First-principles data

* AlGaTe2 in Cm, #8, (001) plane strained biaxially by +1.5%: GLLB-SC directionally averaged hole effective mass (harmonic mean) 0.350 m0
* Ca4O10Zr3 in I4/mmm, #139: PBEsol lowest Γ-point phonon frequency excluding acoustic modes (imaginary reported as negative) -171.3 1/cm, threshold energy for strong absorption (10 per micrometer) 4.194 eV, optical reflectivity at a wavelength of 589 nm 14.56 %, index of refraction at 589 nm 2.234, extinction coefficient k at 589 nm 0.000, index of refraction at 193 nm 1.918
* hafnium titanate in P-42_1m, #113, +1.6% (001) biaxial strain, out-of-plane dimension fixed: PBEsol (remark: without LO-TO splitting) top zone-centre optical mode 762 1/cm
* BaMg2O7Si2 in C2/c, #15, uniaxial [100] strain of +2%, laterally clamped: r2SCAN lowest Γ-point phonon frequency excluding acoustic modes (imaginary reported as negative) 55.07 1/cm, mean electronic dielectric constant ε_∞ 2.721, zero-frequency electronic refractive index (directional average) 1.650
* SrCd2N2 in P-3m1: PET-MAD-S 1.6 (machine-learned potential) shear modulus (VRH average) 49.60 GPa, Young's modulus (Voigt–Reuss–Hill average) 126.7 GPa, c11 165.3 GPa, c12 53.97 GPa, c13 71.28 GPa, c33 129.4 GPa
* S6SnW2 in P3m1, #156: TASK (remark: doubtful: the gap is so narrow that the bands may be crossed or inverted) calculated VBM–CBM gap 0.14 eV
* C2N2O in Cmce: mTASK calculated VBM–CBM gap 7.35 eV
* NaNCO in R3m: PBEsol directionally averaged hole effective mass (harmonic mean) 2.442 m0
* BaMg2P2 in I4/mmm, #139: HSE06 lattice parameter along the a axis 4.222 angstrom, c 13.39 angstrom, theoretical density 3.448 g/cm^3, ⟨d_NN⟩ 2.767 angstrom
* HfMg2N4Zr in P2/m, #10, (001) plane strained biaxially by -2%: PET-OMAD-S+D3(BJ) (machine-learned potential) mean atomic volume 10.6 Å^3/atom
* Ti2Ru8Zn3InGa2 in I4/mmm: PBEsol mean atomic volume 13.8 Å^3/atom
* Ir2Np in Fd-3m, #227: HSE12s calculated VBM–CBM gap 0.00 eV [measured: band gap 0 eV (a metal, no gap)]